Calculated properties

At the BLYP level, TiRhZn [Cmcm] shows a density of states within about 0.4 eV of the Fermi energy of 0.626 states/eV per atom.
According to WC, the (110) surface of Nb8Sn [I4/mmm] (13.9 Å film) has a calculated electronic band gap of 0.00 eV.
At the DFT-LDA level, Au$_{Ru}$ in Ru (1 in 36) shows a density of states within about 0.4 eV of the Fermi energy of 0.799 states/eV per atom.
According to HSE, Tl substituting for In (site 2 of 6) in In3GaP4 [R3m] (1 in 18) has a calculated largest E$_{g}$ near the Fermi energy of 1.223 eV and a calculated HOMO-LUMO gap of 1.223 eV. Experimentally, In0.75Ga0.25P (P63mc) has a band gap of 1.6 eV (nanostructure, 10 K, photoluminescence assigned to band-to-band emission).
At the BLYP level, N$_{i}$[0] in intermetallic Ag$_{3}$In$_{4}$Sn [P3m1] (32-atom cell) (remark: doubtful) shows a density of states within about 0.4 eV of the Fermi energy of 0.366 states/eV per atom.
According to r²SCAN, YbFe$_{4}$Ge$_{2}$ (ytterbium iron germanide) [P4$_{2}$/mnm] (remark: 4f moments left out) has a magnetic moment of 1.23 μB/atom.
According to r²SCAN+rVV10, Bi substituting for As (next to 6 Nb) in TaNbCAs [P-6m2] (1 in 8) has a substitutional energy of 2.50 eV.
According to GGA-PBEsol, Zr$_{Ti}$[0] (site 1 of 3) in ZrTi$_{3}$NbN$_{5}$ (zirconium titanium niobium nitride) [R3m] (40-atom cell, from the pure elements) has an E$_{form}$ of 0.21 eV.
According to r²SCAN+D3(BJ), the (11-20) surface plane of intermetallic HfTiPd$_{4}$Al$_{2}$ [P-6m2] (10.6 Å film) has a surface energy σ of 2.25 J/m2.
According to MACE-MPA-0 (machine-learned potential), GdSeO$_{3}$Cl [Pnma] has a cell volume per atom of 19.5 Å³/atom.
According to DFT-LDA, the (10-10) surface plane of intermetallic Sc$_{3}$AgIn$_{2}$ [P-3m1] (12.8 Å film) has a calculated electronic band gap of 0.00 eV.
According to GGA-PBEsol, Cu$_{Pt}$ (site 3 of 4) in intermetallic MoPt$_{9}$In$_{2}$ [P4/mmm] (1 in 18) has a density of states within about 0.4 eV of the Fermi energy of 0.589 states/eV per atom.
According to HSE, the (001) surface plane of intermetallic Ba$_{2}$Cu$_{4}$Zn$_{5}$ [C2/m] (12.4 Å film) (remark: doubtful: it includes the strain energy of another functional's geometry) has a surface energy σ of 0.65 J/m2.
At the HSE06+D3(BJ) level, Br$_{Se}$ (site 3 of 4) in In$_{8}$Te$_{3}$Se$_{4}$S [P3m1] (1 in 12) (remark: doubtful: it includes the strain energy of another functional's geometry) shows a substitutional energy of 0.89 eV.
According to r²SCAN, Ge substituting for Cr in L12 CrPt3 [Pm-3m] (1 in 8) has a density of states within about 0.4 eV of the Fermi energy of 1.056 states/eV per atom, a spin polarisation near the Fermi level of 48.01 %, a total spin magnetic moment of the cell of 21.98 Bohr magnetons and a largest local spin magnetic moment μ$_{spin}$ of 3.225 Bohr magnetons.
At the r²SCAN level, the (110) surface of HfFePtAl [F-43m] (6.6 Å film) shows a surface energy σ of 1.79 J/m2.
At the r²SCAN level, Li$_{i}$[0] in Rb$_{2}$H$_{2}$SeO$_{2}$Cl$_{4}$ [Cmc2$_{1}$] (44-atom cell) shows a total spin magnetic moment of the cell of 1 Bohr magnetons and a largest local spin magnetic moment μ$_{spin}$ of 0.219 Bohr magnetons.
At the PET-MAD-S 1.6 (machine-learned potential) level, Mg$_{Pd}$ in C11b Ti$_{2}$Pd (1 in 9) shows a substitutional energy of 1.84 eV.
According to AM05, the (100) surface plane of BaCuPS$_{4}$ [I-4] (13.5 Å film) has an EA of 2.39 eV.
At the GGA-PBEsol level, the (100) surface plane of RhNiP (rhodium nickel phosphide) [P4/nmm] (8.7 Å film) shows a surface energy σ of 2.02 J/m2.
According to GGA-PBEsol, a neutral Pt-on-Al antisite (4-fold site) in CaPtPdAl2 [P4/nmm] (30-atom cell) has a density of states within about 0.4 eV of the Fermi energy of 0.460 states/eV per atom.
At the EAM (force field) level, intermetallic CoPd$_{2}$Ni$_{5}$ [R3m] shows a G$_{Hill}$ of 59.71 GPa, a Young's modulus E in the Hill approximation of 158.9 GPa, a c$_{11}$ of 256.0 GPa, a c$_{12}$ of 116.3 GPa, a c$_{13}$ of 98.01 GPa and a c$_{33}$ of 271.1 GPa.
At the r²SCAN+rVV10 level, the (11-20) surface of ScNbC2 [P63/mmc] (6.4 Å film) shows an electron work function of 3.60 eV.
At the DFT-LDA level, Ca$_{6}$Sn$_{2}$NF [Fm-3m] shows a median energy of optical excitations of 1.830 eV.
According to r²SCAN+D3(BJ), Al$_{Cd}$ (site 2 of 6) in CdO (cadmium oxide) [P3m1] (1 in 24) (remark: doubtful) has a total spin magnetic moment of the cell of 0.496 Bohr magnetons and a largest local spin magnetic moment μ$_{spin}$ of 0.013 Bohr magnetons.
According to r²SCAN, a neutral Cu vacancy in K3Cu3As2 [R-3m] (32-atom cell, from the pure elements) has an E$_{form}$ of 0.84 eV.
At the HSE level, Au$_{Zn}$[0] in intermetallic MgScAu$_{4}$Zn$_{2}$ [R-3m] (32-atom cell) shows a density of states within about 0.4 eV of the Fermi energy of 0.268 states/eV per atom.
At the DFT-LDA level, the (001) surface plane of TiCoNi$_{2}$Si$_{2}$ (titanium cobalt nickel silicide) [P2$_{1}$/m] (13.9 Å film) shows an electron work function of 4.73 eV.
According to GGA-PBEsol, Pd$_{Ni}$[0] in PdNi$_{3}$GeSi$_{3}$ [R3] (32-atom cell, from the pure elements) has an E$_{form}$ of 0.12 eV.
According to GGA-PBEsol, the (110) surface plane of intermetallic MgMnAu$_{2}$ [P4/mmm] (4.5 Å film) has a surface energy σ of 1.12 J/m2.
According to OFR2, Vac$_{Sn}$[0] in intermetallic HfZrSn [Pnma] (24-atom cell, from the pure elements) (remark: doubtful: it includes the strain energy of another functional's geometry) has an E$_{form}$ of 3.79 eV.
At the GGA-PBEsol level, the (0001) surface plane of La$_{2}$Pd$_{6}$B (lanthanum palladium boride) [R-3m] (15.4 Å film) shows an electron work function of 4.00 eV.